DFT results

| Crystal | Symmetry | Case | Functional | Remark | Computed E<sub>g</sub> [eV] | measured |
|---|---|---|---|---|---|---|
| chromium dihydride (CrH<sub>2</sub>) | Fm-3m | - | DFT (PBE) | not the ground state | 0.00 | - |
| baddeleyite-type NbNO | P2<sub>1</sub>/c | +3% biaxial strain in the (001) plane, other dimensions held | HSE06@PBE | - | 3.04 | NbNO (P21/c): band gap 2.1 eV (film) |